## WMo2C3 (P-6m2), at 9 GPa
DFT (PBE) results
volume per atom: 10.2 A^3/atom

## TaWO5 (Amm2)
DFT (PBEsol) results
volume per atom: 13.5 A^3/atom

## Fe2Co2PtNi3 (P4mm)
EAM (force field) results
volume per atom: 11.4 A^3/atom

## MgCdSe2 (R3m), -1% biaxial strain in the (10-10) plane
DFT (r2SCAN) results
volume per atom: 27.3 A^3/atom

## HfZrO4 (Pmmn), at 8 GPa
MACE-MPA-0 (machine-learned potential) results
volume per atom: 11.1 A^3/atom

## Si2GeO6 (C222), at 20 GPa
PET-OMat-S (machine-learned potential) results
volume per atom: 10.3 A^3/atom

## TiTa8AlC6 (P-6m2), -1% uniaxial strain along [11-20]
PET-OMat-S (machine-learned potential) results
volume per atom: 13.0 A^3/atom

## BeCd3Zn3Se7 (R3m)
PET-OMAD-S (machine-learned potential) results
volume per atom: 24.0 A^3/atom

## Ge2SiCN4O2 (P1)
MACE-MPA-0 (machine-learned potential) results
volume per atom: 11.6 A^3/atom

## cadmium selenide (CdSe) (Fm-3m)
DFT (PBEsol) results
volume per atom: 22.2 A^3/atom
experiment: CdSe (P63mc): volume 28.05 Å³/atom (diffraction)

## gamma-TiCu, at 6 GPa
DFT (PBE) results
volume per atom: 13.9 A^3/atom
experiment: TiCu (P4/nmm) at ambient pressure: volume 14.22 Å³/atom (diffraction)

## CoCu (P-6m2)
DFT (PBEsol) results
volume per atom: 10.9 A^3/atom

## Cs6OCl4 (R-3c), -1% uniaxial strain along [0001]
DFT (r2SCAN) results
volume per atom: 38.9 A^3/atom
experiment: unstrained Cs6OCl4 (R-3c): volume 38.18 Å³/atom (diffraction)

## NaLiNb2O6 (R3), +2% biaxial strain in the (11-20) plane
DFT (PBEsol) results
volume per atom: 11.7 A^3/atom

## magnesium germanium arsenide (MgGeAs2) (I-42d)
MS2 results
volume per atom: 24.7 A^3/atom

## SnO2 (P6222)
PET-MAD-S 1.6 (machine-learned potential) results
volume per atom: 22.5 A^3/atom
experiment: SnO2 (P42/mnm): volume 11.92 Å³/atom (diffraction)

## TiTaAl6 (Cmmm), -3% biaxial strain in the (010) plane
DFT (r2SCAN) results
volume per atom: 14.9 A^3/atom

## TaNbMoP3 (P-6)
DFT-LDA results
volume per atom: 14.8 A^3/atom

## cubic LAO (Pm-3m), +3% uniaxial strain along [110]
CHGNet 0.3.0+D3(BJ) (machine-learned potential) results
volume per atom: 11.0 A^3/atom
experiment: unstrained LaAlO3 (Pm-3m): volume 11.11 Å³/atom (diffraction)

## MoPt2Si3 (Pmc21), +3% uniaxial strain along [100]
DFT (r2SCAN) results
volume per atom: 14.9 A^3/atom
experiment: unstrained MoPt2Si3 (Pmc21): volume 14.57 Å³/atom (293 K, diffraction)

## Sn3CGe2 (I-4m2), +0.75% biaxial strain in the (001) plane
MACE-MPA-0 (machine-learned potential) results
volume per atom: 24.4 A^3/atom

## In3Al2BN6 (Cm)
DFT-LDA results
volume per atom: 11.7 A^3/atom

## Y2VPO8 (I-4m2), -3% biaxial strain in the (001) plane
DFT-LDA results
volume per atom: 11.6 A^3/atom

## Ge2N2O (Cmc21), -1.2% biaxial strain in the (100) plane
SevenNet-l3i5 (machine-learned potential) results
volume per atom: 13.9 A^3/atom
experiment: unstrained Ge2N2O (Cmc21): volume 13.68 Å³/atom (diffraction)

## Ir5Ni3Ge4 (Pmm2), at 4 GPa
DFT (PBEsol) results
volume per atom: 13.2 A^3/atom

## FeNiTi2O6 (R3)
PBE+U results
volume per atom: 10.6 A^3/atom

## BFN (Ba2FeNbO6) (Amm2)
PET-OMat-S (machine-learned potential) results
volume per atom: 14.0 A^3/atom

## HfZrTi2Te8 (P2/m)
PBE+D3(BJ) results
volume per atom: 26.7 A^3/atom

## HfTi3Si8 (Imm2)
DFT (PBE) results
volume per atom: 14.9 A^3/atom

## Cd4CrAlO7 (P63/mmc)
PBE+U results
volume per atom: 13.9 A^3/atom

## Zr2Ti3N5 (R-3m), -1.5% biaxial strain in the (0001) plane
MACE-MPA-0 (machine-learned potential) results
volume per atom: 10.4 A^3/atom

## Al4AsP3 (P-43m), +0.75% biaxial strain in the (111) plane
DFT (PBE) results
volume per atom: 21.7 A^3/atom